tetragonal VZn(100) surface in P4/mmm | r²SCAN | E_vac − EF 4.42 eV
monoclinic Al2O4Sr in C2 | r²SCAN+rVV10 | total (electronic + ionic) dielectric constant 10.1
orthorhombic Ag10Al2La in Fmmm | Meep, on r²SCAN | WGP extinction ratio at 193 nm 8.1 dB | pass-axis transmittance of the wire grid at 193 nm 21 %
triclinic Hf2Li3O10V3 in P-1 | r²SCAN+U | ΔHf -2.85 eV atom⁻¹
half-Heusler LuNiSb in F-43m | r²SCAN | ΔHf -0.95 eV atom⁻¹
grattarolaite (Fe3O7P) | r²SCAN | cell volume per atom 11.5 A^3/atom; vs experiment: volume = 11.54 Å³/atom (diffraction)
monoclinic F7YZr in P21 | r²SCAN0 | net magnetic moment μ 0.00 μ_B/atom
orthorhombic CuO9P3 in P212121 | r²SCAN+U | ΔHf -1.98 eV atom⁻¹
monoclinic Au2BaSr2 in P21/m | r²SCAN | cell volume per atom 36.2 A^3/atom
t-HfO2(201) surface | r²SCAN | surface energy 1.40 J m⁻²
tetragonal Ag2MgSiTe4 in I-42m | r²SCAN | κL along the highest-κ direction at room temperature (r2SCAN, BTE) 1.33 W/mK
tetragonal Ag2SiTe4Zn in I-4, carriers: electrons | HSE06 with spin-orbit coupling where it matters, at 300 K | electron density-of-states effective mass (HSE06) 0.13 m_e
MnRh4 in I4/m, (231) surface | r²SCAN | surface energy 2.31 J m⁻²
orthorhombic Co2GeTb2 in Cmmm | r²SCAN | ΔHf -0.40 eV atom⁻¹
cubic double perovskite Ba2O6ScTa, temperature: 300 | Boltzmann equation in the hybrid HSE06 | HSE06-BTE ⟨κl⟩ at room temperature 6.92 W/mK | HSE06-BTE phonon thermal conductivity at room temperature, minimised over all directions 6.92 W/mK | κph anisotropy ratio (max/min, 300 K, HSE06-BTE) 1.00 | HSE06-BTE average phonon linewidth normalized by frequency at room temperature 1.87 % | relative coherence contribution to the lattice thermal conductivity at room temperature (BTE, HSE06) 5.47 %
triclinic As2Mg5O10 in P-1 | r²SCAN+U | compression modulus 63 GPa
trigonal HoK2O8P2Rb in P-3m1 | r²SCAN (remark: 4f moments left out) | net magnetic moment μ 0.00 μ_B/atom
rhombohedral AsInTeZn in R3m | HSEsol | cell volume per atom 27.8 A^3/atom
monoclinic AlCaO6SiY in Pc | r²SCAN | κL along the highest-κ direction at room temperature (r2SCAN, BTE) 6.12 W/mK
orthorhombic B3Nb2(151) surface in Cmcm | r²SCAN | E_vac − EF 3.93 eV
Sm4RhIn in F-43m, (100) surface | r²SCAN | surface energy 1.12 J m⁻²
cubic HNi4 in Pm-3m | r²SCAN | cell volume per atom 8.9 A^3/atom
Zr2NbC3 in Pnma | phonons alone in r²SCAN, at 300 K | r2SCAN electron mean free path at room temperature 5.0 nm
rhombohedral Ga3NO3 in R-3m | PBEsol | cell volume per atom 10.3 A^3/atom